r2SCAN meta-GGA gives ordered Si0.25Ge0.75O2 (P-4, No. 81) (-2.4% isotropic strain within the (001) plane) a min. optical phonon freq. at Γ (imag. as negative) of 50.19 1/cm.

SG4 gives β-Si3N4 (P63/m, No. 176) (ε_[0001] = -2%, uniaxial) a volume of 10.3 Å3/atom. Measurements on unstrained Si3N4 (P63/m) find a volume of 10.39 Å³/atom (150 K, diffraction).

PET-OMat-S (machine-learned potential) predicts that NaCa2AgBr6 (R3, No. 146) has a volume of 31.4 Å3/atom.

DFT (PBEsol) predicts that Li5Cu (P4/mmm, No. 123) (fixed Ag5Cu cell) has a density of states within about 0.2 eV of the Fermi energy of 0.420 states/eV per atom.